Computed values

C₁₄H₈ClCrHgNO₃ [P2₁]; r²SCAN+rVV10; mercury 5d occupation number per atom: 9.8; normalized first moment of the occupied Hg 5d projected density of states about the VBM: -6.18 eV; carbon 2p occupation number per atom: 2.7; normalized first moment of the occupied C 2p projected density of states about the VBM: -5.49 eV; oxygen 2p occupation number per atom: 4.5; normalized first moment of the occupied O 2p projected density of states about the VBM: -5.99 eV
PdBi2 [I4/mmm]; r²SCAN+rVV10 (remark: metallic, and in good metals electrons carry most of the heat); B/G ratio: 3.71; v_l: 2.66 km/s; transverse sound velocity: 1.19 km/s; Debye sound velocity v_D: 1.34 km/s; θ_D: 137 K; amorphous limit of the lattice thermal conductivity: 0.33 W/m·K; vs lab value: Debye temperature 138 K (tetragonal beta phase, single crystal, calorimetric, relaxation calorimetry)
FeNi₂ [I4₁/amd]; r2SCAN; reflectivity at 450 nm: 64 %; reflectivity at 550 nm: 65 %; reflectivity at 633 nm: 64 %; reflectivity at 650 nm: 64 %
La₂Cu₂Zn₁₅ [R3̄m]; r2SCAN; ρλ figure of merit along the worst transport axis: 19.5 ×10⁻¹⁶ Ω m²